Simulation summary

formula; symmetry; experimental value; functional; remark; result
SrZnAs2O7; P21/c; -; HSE06 hybrid DFT; -; "electronic contribution to the dielectric constant 2.95; optical refractive index 1.72; optical anisotropy Δn 0.016; reflectivity below the band gap 0.070; αe 14.2 Å³ per formula unit"
LiHC2O2; P-1; -; r2SCAN meta-GGA; -; "electronic contribution to the dielectric constant 2.65; vibrational part of the static dielectric constant 1.75; optical refractive index 1.63; optical anisotropy Δn 0.292; reflectivity below the band gap 0.057; αe 4.96 Å³ per formula unit"
wurtzite ZnS; -; "ZnS (cubic, F-43m): refractive index = 2.4 (at 632 nm, 298 K); ZnS (phase not stated): electronic permittivity = 5.13 (square of refractive index); ZnS (wurtzite, P63mc): size of the birefringence = 0.02"; HSE06 hybrid DFT; -; "electronic contribution to the dielectric constant 5.10; optical refractive index 2.26; optical anisotropy Δn 0.022; reflectivity below the band gap 0.149; αe 5.40 Å³ per formula unit"
monoclinic AgAlSi2O6; C2/c, no. 15; -; r2SCAN meta-GGA; -; "electronic contribution to the dielectric constant 2.73; vibrational part of the static dielectric constant 3.53; optical refractive index 1.65; optical anisotropy Δn 0.046; reflectivity below the band gap 0.061; αe 11.4 Å³ per formula unit"
rhombohedral FeVF6; R-3, no. 148; -; HSE06 hybrid DFT; -; "electronic contribution to the dielectric constant 2.68; optical refractive index 1.64; optical anisotropy Δn 0.024; reflectivity below the band gap 0.058; αe 8.57 Å³ per formula unit"
W2MoSe6; P3m1; -; r2SCAN and r2SCAN+rVV10; -; "electronic contribution to the dielectric constant 11.5; vibrational part of the static dielectric constant 0.18; optical refractive index 3.39; optical anisotropy Δn 1.437; reflectivity below the band gap 0.297; αe 35.6 Å³ per formula unit"
cuprorivaite (CaCuSi4O10); -; refractive index = 1.636 (cuprorivaite, at 589 nm); HSE06 hybrid DFT; -; "electronic contribution to the dielectric constant 2.61; optical refractive index 1.61; optical anisotropy Δn 0.052; reflectivity below the band gap 0.055; αe 16.8 Å³ per formula unit"
Na5P3O10; C2/c; Na5P3O10 (β): refractive index = 1.47 (at 589 nm, least principal value); HSE06 hybrid DFT; -; "electronic contribution to the dielectric constant 2.19; optical refractive index 1.48; optical anisotropy Δn 0.030; reflectivity below the band gap 0.038; αe 15.7 Å³ per formula unit"
monoclinic W(PO4)F; C2/c, no. 15; -; r2SCAN+U and HSE06; -; "electronic contribution to the dielectric constant 3.14; vibrational part of the static dielectric constant 4.34; optical refractive index 1.77; optical anisotropy Δn 0.079; reflectivity below the band gap 0.078; αe 9.37 Å³ per formula unit"
monoclinic Mg2O(SO4); C2/m, no. 12; -; HSE06 hybrid DFT; -; "electronic contribution to the dielectric constant 2.34; optical refractive index 1.53; optical anisotropy Δn 0.025; reflectivity below the band gap 0.044; αe 7.42 Å³ per formula unit"
orthorhombic Cd4SeS3; Pmn21, no. 31; CdSe0.25S0.75 (alloy, P63mc): refractive index = 2.32 (film, transmission); HSE06 hybrid DFT; -; "electronic contribution to the dielectric constant 5.31; optical refractive index 2.30; optical anisotropy Δn 0.019; reflectivity below the band gap 0.156; αe 29.1 Å³ per formula unit"
monoclinic SrCoF5; C2/c, no. 15; -; r2SCAN+U and HSE06; -; "electronic contribution to the dielectric constant 2.21; vibrational part of the static dielectric constant 4.62; optical refractive index 1.49; optical anisotropy Δn 0.053; reflectivity below the band gap 0.038; αe 7.60 Å³ per formula unit"
RhRuF6; R-3; -; r2SCAN and HSE06; -; "electronic contribution to the dielectric constant 3.91; vibrational part of the static dielectric constant 1.44; optical refractive index 1.98; optical anisotropy Δn 0.085; reflectivity below the band gap 0.108; αe 11.3 Å³ per formula unit"
orthorhombic Lu3TaO7; C2221, no. 20; -; r2SCAN meta-GGA; -; "electronic contribution to the dielectric constant 4.28; vibrational part of the static dielectric constant 17.8; optical refractive index 2.07; optical anisotropy Δn 0.054; reflectivity below the band gap 0.121; αe 17.5 Å³ per formula unit"
rhombohedral Na4SrSi3O9; R32, no. 155; -; r2SCAN meta-GGA; has imaginary modes; "electronic contribution to the dielectric constant 2.51; optical refractive index 1.59; optical anisotropy Δn 0.007; reflectivity below the band gap 0.051; αe 17.6 Å³ per formula unit; highest polar LO phonon frequency 1137 1/cm"
monoclinic Cu2Al2TeS3; C2, no. 5; -; HSE06 hybrid DFT; -; "electronic contribution to the dielectric constant 6.16; optical refractive index 2.48; optical anisotropy Δn 0.016; reflectivity below the band gap 0.181; αe 24.6 Å³ per formula unit"